crystal  symmetry  theory  remark  formation energy from the elements [eV/atom]  experimental value
Sn2Rb2O3  R-3m  SCAN  -  -1.61  -
cubic SrSi2  -  DFT-PBEsol  -  -0.42  SrSi2 (I41/amd): formation enthalpy -120.9 kJ/mol (298 K, Knudsen effusion mass spectrometry and weight loss)
Ta3CN2  Amm2  MACE-MPA-0 (machine-learned potential)  -  -0.75  -
TaCrO4  I41md  DFT-PBEsol  -  -2.52  -
Hf2Al3  Fdd2  DFT-r2SCAN  -  -0.48  -
Ti2CSi  P21/m  AM05  doubtful: it includes the strain energy of another functional's geometry  -0.79  -
ordered GeS0.5Se0.5  P21/m  LAK  doubtful: it includes the strain energy of another functional's geometry  -0.19  -
ordered Ba0.5Ca0.5SnO3  Fm-3m  DFT-PBE  -  -2.12  -
ordered Ga0.2Al0.8P  Imm2  DFT (LDA)  doubtful: it includes the strain energy of another functional's geometry  -0.59  -
ordered BiSeI0.75Br0.25  Pm  MS2  -  -0.50  -
Ge2Si3  C2/m  TPSS  doubtful: it includes the strain energy of another functional's geometry  0.02  -
ordered InP0.4Sb0.6  Imm2  PET-MAD-S 1.6 (machine-learned potential)  -  -0.26  -
ordered AlP0.25Sb0.5As0.25  Cm  DFT (LDA)  doubtful: it includes the strain energy of another functional's geometry  -0.30  -
L12 FeNi3  Pm-3m  DFT-PBE  -  -0.09  -
NbZr3B8  P6/mmm  PET-MAD-S 1.6 (machine-learned potential)  -  -1.01  -
ordered W0.75Mo0.25Si2  Cmmm  DFT-r2SCAN  doubtful: it includes the strain energy of another functional's geometry  -0.34  -